Task: estimate the DFT (PBEsol) result for Ca₃Ag₃P₂Bi [P6̄].
Answer: formation energy -0.72 eV/atom

Task: estimate the DFT-LDA result for a sheet of InB2N3 (+0.75% uniaxial strain in its plane, at right angles to a shortest lattice vector).
Answer: ionization potential 5.54 eV

Q: What does rSCAN give for face-centered cubic Rh?
A: The bulk modulus is 283 GPa.
In experiments on Rh (Fm-3m), the bulk modulus is 270.4 GPa (298 K, isothermal).

Q: What does GFN1-xTB (tight binding) give for MnP-type NiSi (ε_biax = +2% in the (001) plane) (remark: doubtful: it relaxed to a cell whose proportions differ from the given one's by over 8%)?
A: The volume is 14.2 Å³/atom.
Experimentally, unstrained NiSi (Pnma) has a volume of 12.09 Å³/atom (diffraction).

Task: estimate the r2SCAN meta-GGA result for Y₂Hf₂O₇ pyrochlore.
Answer: volume 13.0 Å³/atom

Task: estimate the SevenNet-0 (machine-learned potential) result for Na₄Pd₃AuPb₄ [C222].
Answer: formation energy -0.27 eV/atom

Task: estimate the PET-MAD-S 1.6 (machine-learned potential) result for TaRuP₂ [Pmm2].
Answer: formation energy -0.63 eV/atom

Task: estimate the PW91 result for HfTaN2 [P-6m2] (at 6 GPa).
Answer: density of states within about 0.2 eV of the Fermi level 0.315 states/eV per atom and mean Fermi velocity 5.003 10⁵ m/s

Task: estimate the DFT (PBE) result for Sb₃V₃N₈ [Pm] (remark: doubtful).
Answer: formation energy -0.11 eV/atom

Q: What does DFT (PBE) give for CuZnO₂ [P4̄m2]?
A: The magnetic moment is 0.22 μB/atom.

Q: What does MACE-MPA-0 (machine-learned potential) give for a sheet of ZrSnO4?
A: The formation energy is -2.46 eV/atom.

Task: estimate the MACE-MPA-0 (machine-learned potential) result for rhombohedral Sb [R-3m] (remark: without LO-TO splitting).
Answer: highest zone-center phonon 163 cm-1
Experiment gives it a highest zone-centre phonon of 150.1 cm⁻¹ (rhombohedral beta-antimony, Raman microscopy).

Q: What does DFT-LDA give for ordered PtReS₃.₅Se₀.₅ [P3m1] (remark: doubtful: it includes the strain energy of another functional's geometry)?
A: The formation energy is -0.16 eV/atom.

Q: What does DFT (PBE) give for BiRuLa₂O₆ [R3]?
A: The shortest distance from La to its first shell of neighbours is 2.378 Å and the longest distance from La to its first shell of neighbours is 2.552 Å.

Task: estimate the PET-OMat-S (machine-learned potential) result for In₂GaN₂As [P3m1] (remark: without LO-TO splitting).
Answer: highest zone-center phonon 564 cm-1

Task: estimate the DFT (PBE) result for CoAg3 [P-6m2] (-1% biaxial strain in the (0001) plane).
Answer: density of states within about 0.2 eV of the Fermi level 0.693 states/eV per atom, mean Fermi velocity 4.655 10⁵ m/s, spin polarisation near the Fermi level -57.40 %, largest spin moment on one atom 1.828 μB and mean in-plane stress, positive in tension -2.166 GPa

Task: estimate the MACE-MPA-0 (machine-learned potential) result for CdCu5O6 [Cm].
Answer: formation energy -0.63 eV/atom

Task: estimate the PET-MAD-S 1.6 (machine-learned potential) result for Ge₅Si [P3m1] (remark: without LO-TO splitting).
Answer: highest zone-center phonon 389 cm-1

Task: estimate the DFT (PBEsol) result for monoclinic HfO₂ [P2₁/c] (ε_biax = +1% in the (001) plane).
Answer: hole mass (harmonic mean over directions) 2.250 m_e

Task: estimate the DFT (PBEsol) result for HfMoN₂ [P6̄m2].
Answer: formation energy -1.10 eV/atom

Task: estimate the DFT (PBEsol) result for TiO₂-II [Pbcn] (remark: doubtful: it includes the strain energy of another functional's geometry).
Answer: formation energy -3.09 eV/atom
As measured, TiO2 (P42/mnm) has a formation enthalpy of -943.9 kJ/mol (298 K, CODATA review of thermochemical data).

Q: What does SevenNet-l3i5+D3(BJ) (machine-learned potential) give for K₂BaSnO₄ [C2/m] (+3.6% biaxial (100) strain at constant perpendicular cell length)?
A: The energy relative to the unstrained cell is 22.51 meV/atom and the mean in-plane stress, positive in tension is 5.347 GPa.

Task: estimate the GW (G0W0 from PBE) result for Zn2SSe [P3m1] (+2% biaxial strain in the (0001) plane).
Answer: computed band gap 2.40 eV

Task: estimate the r2SCAN meta-GGA result for Ca2AlTaO6 [P4/mmm].
Answer: formation energy -3.31 eV/atom